How well do first-principles methods describe C2H8NO6P (P21/c)?

### Volume
| source | value | notes |
|---|---|---|
| lab | 8.77 Å³/atom | diffraction |
| r2SCAN+rVV10 | 8.43 Å³/atom | calculated |